First-principles data

Sr10Bi4O3 (space group I4/mmm) (element: Sr) was studied in a learned potential, harmonic, on a structure that the potential relaxed and DFT didn't, where its lowest zone-center optical phonon frequency (MLIP, imaginary shown as negative) equals 30 cm^-1, its ω_max(Γ) (MLIP, no LO-TO splitting) equals 289 cm^-1, its lowest cell-doubling zone-boundary phonon frequency (MLIP, imaginary modes shown as negative) equals -17 cm^-1, its frequency of the most unstable phonon mode with a machine-learned interatomic potential (negative, or 0 if all modes are stable) equals -17 cm^-1 and its maximum phonon frequency (machine-learning potential) equals 345 cm^-1. orthorhombic Ca₃Sn₂O₇ (space group Cmc2₁) was studied in HSE06, on the structure from r2SCANh, where its high-frequency dielectric constant (HSE06) equals 3.55. the (110) monoclinic Ag₂CdSiTeS₃ surface (space group Cm) was studied in r2SCAN+rVV10, where its E_surf equals 0.5 J m-2. Within r2SCAN, antiperovskite Ti₃InC is found to have a ρph(300 K) along the best-conducting direction (r2SCAN, SOC-corrected where applicable) of 43.12 μΩ-cm. orthorhombic K₂PtO₂ (space group Immm) was studied in HSE06, where its calculated energy band gap equals 2.8 eV. Al2SiSe (space group I-42d) was studied in Boltzmann equation in r2SCAN, where its fractional contribution of intermode tunnelling to κph at T = 300 K from the phonon Boltzmann equation in r2SCAN equals 0.78 %, its max-to-min anisotropy ratio of the phonon thermal conductivity at 300 K from r²SCAN BTE calculations equals 1.06, its worst-direction phonon thermal conductivity kph at 300 K (Boltzmann transport, r2SCAN) equals 17.45 W/mK, its mean fractional phonon linewidth at T = 300 K from r²SCAN Boltzmann transport calculations equals 0.77 %, its κl,avg (300 K, phonon BTE, r2SCAN) equals 18.15 W/mK and its direction-averaged κL (r2SCAN, 300 K, 20 nm grains) equals 4.14 W/mK. Within r2SCAN with the gap of HSE06, with independent particles, CsGdSiS4 (space group P212121) is found to have a k_film(193 nm) of 1.01 and a thin-film refractive index (n) at λ = 193 nm of 2.67. Within r2SCAN, the (100) orthorhombic Cd₂ZnS₃ surface (space group Imm2) is found to have an E_surf of 0.5 J m-2. Within HSE06 with spin-orbit coupling where it matters, at 300 K, CaLa2O4 (space group Cmce) is found to have a hole density-of-states effective mass (HSE06) of 1.71 m_0. Within r2SCAN, with independent particles, cubic PuIn₃ (space group Pm3̄m) is found to have a k_film(365 nm) of 2.80 and a thin-film refractive index (n) at λ = 365 nm of 1.57. tetragonal CaWO₄ (space group I4₁/a) was studied in r2SCAN+rVV10, where its volume equals 13 Å3/atom. Measurements on CaWO4 (I41/a) find a volume of 13.03 Å³/atom (diffraction). Within r2SCAN+rVV10, zincblende MgS is found to have a formation energy of -1.6 eV/atom. In the lab, MgS (Fm-3m) shows a formation enthalpy of -347 kJ/mol (298 K). TlTaTeO6 (space group P312) was studied in HSE06, where its volume equals 17 Å3/atom. tetragonal Ag₂BeSnTe₄ (space group I4̄) was studied in HSE06, where its calculated minimum direct band gap equals 1.23 eV, its calculated Eg^SOC equals 0.96 eV, its mass density equals 5.85 g/cm³ and its formation energy ΔEcp relative to the most competing phases equals -4 meV per atom. Sr2BiO4 (space group Pbam) was studied in HSE06, where its calculated energy band gap equals 0.0 eV. Within r2SCAN+rVV10, the (112̄1) trigonal Zn₃MnS₄ surface (space group P3m1) (remark: may be polar) is found to have an E_surf of 0.9 J m-2. Within r2SCAN+rVV10, orthorhombic In₃AsS₂ (space group Pmn2₁) is found to have a mass density of 4.71 g/cm³, a formation energy ΔEcp relative to the most competing phases of 61 meV per atom and a cohesive energy per atom of 3.39 eV/atom. Within r2SCAN, tetragonal ZrPd₇ (space group P4/mmm) is found to have a net magnetic moment μ of 0.0 μB/atom. Within HSE06+D3, orthorhombic LaI₂Br (space group Cmcm) (temperature: 300) is found to have a maximum directional lattice thermal conductivity κ_lat at T = 300 K (BTE with HSE06 force constants) of 2.75 W/mK, an orientation-averaged phonon thermal conductivity at 300 K excluding phonon-isotope scattering (BTE with the HSE06 hybrid functional) of 2.09 W/mK, a HSE06-BTE ratio of four-phonon to total scattering for heat-conducting modes at T = 300 K of 7.0 %, a phonon mean free path at 50% cumulative lattice thermal conductivity at 300 K (BTE, HSE06) of 16.9 nm, a κph(300 K) along a from HSE06 Boltzmann transport calculations of 2.65 W/mK and a BTE-calculated LTC along the b axis at 300 K using HSE06 of 0.87 W/mK. Within the Boltzmann equation for a metal (on r2SCAN's electron-phonon coupling, with PBEsol's spin-orbit correction), Ta2Si (space group Pnma) (spin-orbit: if heavy) is found to have an intrinsic (phonon-limited) resistivity ρ at 300 K of 35.69 μΩ-cm, a ρph(300 K) along the best-conducting direction (r2SCAN, SOC-corrected where applicable) of 27.75 μΩ-cm, a resistivity along the most resistive direction divided by that along the least resistive (r²SCAN, any spin-orbit correction included) of 1.81, an electron mean free path λ at 300 K (r2SCAN, with any SOC correction) of 7.8 nm, an electron transport relaxation time τtr at 300 K (Drude model, r2SCAN, incl. any SOC correction) of 16.7 fs and a 300 K resistivity of 8-nm-wide square nanowires from r2SCAN, corrected for spin-orbit interaction where applicable of 48.6 μΩ-cm. Experiment gives Ta2Si (C16, I4/mcm) a resistivity of 124 μΩ cm. Within r2SCAN+U, the (0001) trigonal CsCu₃O₂ surface (space group P3̄m1) is found to have an E_surf of 0.3 J m-2. monoclinic Ba₂Cu₂ZrS₅ (space group C2/m) was studied in r2SCAN, where its volume equals 22 Å3/atom. Within r2SCAN, tetragonal ordered In₀.₅Al₀.₅N (space group I4̄2d) is found to have a G of 89 GPa and an elastic modulus of 228 GPa. cubic Ho₄PtCd (space group F4̄3m) was studied in r2SCAN (remark: 4f moments left out), where its net magnetic moment μ equals 0.0 μB/atom. tetragonal TiVAl₂ (space group P4/mmm) was studied in r2SCAN, where its volume equals 15 Å3/atom. langasite-type Ca₃Al₃TaSi₂O₁₄ was studied in HSE06, where its calculated energy band gap equals 6.5 eV. cubic PdCd₂Ga (space group F4̄3m) was studied in r2SCAN, where its mass density equals 9.38 g/cm³, its formation energy ΔEcp relative to the most competing phases equals 191 meV per atom, its cohesive energy per atom equals 2.41 eV/atom and its Fermi-level density of states equals 0.23 per eV per atom. Within HSE06, BiSc3S6 (space group P21/m) is found to have a calculated minimum direct band gap of 2.43 eV, a mass density of 4.27 g/cm³ and a formation energy ΔEcp relative to the most competing phases of 49 meV per atom. rhombohedral PrCo₁₂B₆ (space group R3̄m) was studied in r2SCAN, where its volume equals 10 Å3/atom. Within HSE06, InGa2N3 (space group Cmc21) is found to have a net magnetic moment μ of 0.0 μB/atom. rhombohedral NiTiF₆ (space group R3̄) was studied in r2SCAN+U, where its net magnetic moment μ equals 0.0 μB/atom. Within r2SCAN, cubic GdAg₂In (space group Fm3̄m) is found to have a mass density of 9.47 g/cm³, a formation energy ΔEcp relative to the most competing phases of -16 meV per atom, a cohesive energy per atom of 3.41 eV/atom and a Fermi-level density of states of 0.33 per eV per atom.